Calculated properties

formula  space group  system  method  remark  result  experiment
CeCoSi2  Cmcm  -  SevenNet-0 (machine-learned potential)  -  average volume per atom 17 A^3/atom  -
Cr5Ir  P4/mmm  at 4 GPa  PBEsol  -  average volume per atom 12 A^3/atom  -
tetragonal CuC$_4$N$_6$  P4$_2$/mnm  -  PBEsol  -  mass density 1.835 g/cm3; average nearest-neighbor distance 1.264 angstrom; unit cell dimension c 7.261 angstrom  -
rhombohedral Pb$_5$HgSSe$_5$  R3  -  HSE06  -  mass density 6.675 g/cm3; average nearest-neighbor distance 2.784 angstrom; lattice parameter a 8.724 angstrom; unit cell dimension c 18.84 angstrom; average distance from the Pb site to its 4 nearest neighbors 2.963 angstrom  -
monoclinic SnCuO$_2$  P2$_1$/m  -  PBEsol  -  density of states within about 0.2 eV of the Fermi energy 0.436 states/eV per atom  -
zircon-type HfSiO$_4$  -  biaxial ε$_∥$ = +0.5%, (001) plane  r2SCAN  -  calculated minimum vertical band gap 6.328 eV  -
tetragonal Sr$_2$Pd$_3$ZnGe$_4$  P$\bar{4}$m2  -  SevenNet-l3i5 (machine-learned potential)  -  lowest zone-center optical phonon frequency (negative if imaginary) 23.40 1/cm  -
trigonal B$_4$P$_2$AsSb  P3m1  -  PET-OMat-S (machine-learned potential)  -  c$_{44}$ 98.89 GPa; ν$_{VRH}$ 0.162; calculated Vickers hardness (empirical relation) 17.18 GPa; v$_L$ (polycrystal) 7.920 km s⁻¹; polycrystalline shear wave velocity 5.032 km s⁻¹; Debye temperature from elastic constants 684.4 K  -
tetragonal Fr$_2$AsOF$_5$  I4mm  at 6 GPa  HSE06+BSE  -  binding energy of the lowest zero-momentum exciton 2.162 eV; energy of the first bright exciton 3.191 eV; n(589 nm) with excitonic effects 1.663  -
cubic Cs$_2$NbI$_6$  Fm$\bar{3}$m  -  PBEsol+DMFT  -  max. long-lived d moment (PM state) 0.990 Bohr magnetons; maximum equal-time d-shell moment 1.749 Bohr magnetons  -
rhombohedral NaHF$_2$  R$\bar{3}$m  -  LC-ωPBE  -  calculated minimum vertical band gap 14.76 eV  -
hexagonal Sr$_2$In  P$\bar{6}$2m  -  HSE06  -  enthalpy of formation -0.3 eV per atom  -
orthorhombic AuCuPdSn  Ama2  -  PBEsol  -  average volume per atom 16 A^3/atom  -
monoclinic C$_4$H$_5$ClN$_2$O$_4$  P2$_1$/c  -  rVV10  -  average volume per atom 10 A^3/atom  volume 10.63 Å³/atom (294 K, diffraction)
trigonal CoIr$_2$In$_3$  P$\bar{3}$m1  -  PET-OMat-S (machine-learned potential)  -  compression modulus 152 GPa  -
TiCo5Pt4  P4/mmm  on the lattice of TiCo5Al4  PBEsol  -  average nearest-neighbor distance 2.449 angstrom; average distance from the Pt site to its 14 nearest neighbors 2.647 angstrom  -
hexagonal Ba$_2$Cu$_2$PAs  P$\bar{6}$m2  -  PET-MAD-S 1.6 (machine-learned potential)  -  G$_{Hill}$ 36.11 GPa; Hill-averaged Young's modulus 89.45 GPa; c$_{11}$ 110.4 GPa; c$_{12}$ 29.77 GPa; c$_{13}$ 35.54 GPa; c$_{33}$ 91.76 GPa  -
trigonal RbAgSiCl$_6$  P312  at 4 GPa  TASK  -  median optical excitation energy 11.87 eV  -
trigonal HgZnSi$_2$O$_6$  P3m1  -  B3LYP  -  onset of the high-absorption region (α ≥ 10/μm) 3.882 eV; 589 nm reflectivity 12.70 %; refractive index at 589 nm 2.080; optical constant k at λ = 589 nm 0.210; refractive index at 193 nm 2.092; optical constant k at λ = 193 nm 0.591  -
tetragonal Ca$_3$In$_2$O$_6$  I4/mmm  -  vdW-DF-cx  -  harmonic average of the effective mass of holes over crystal directions 0.903 m0  -
tetragonal Al$_4$P$_3$Bi  I$\bar{4}$2m  -  PBEsol  doubtful  harmonic average of the effective mass of holes over crystal directions 0.266 m0  -
GaAl4As2Sb3  I-4m2  -  HSE06  -  average volume per atom 27 A^3/atom  -
monoclinic C$_{12}$F$_8$N$_4$S$_2$  C2/m  at 1.5 GPa  PBE0  -  calculated minimum vertical band gap 2.084 eV  -
Tl2SnF6  Fm-3m  -  PBEsol  -  lowest zone-center optical phonon frequency (negative if imaginary) -49.78 1/cm  -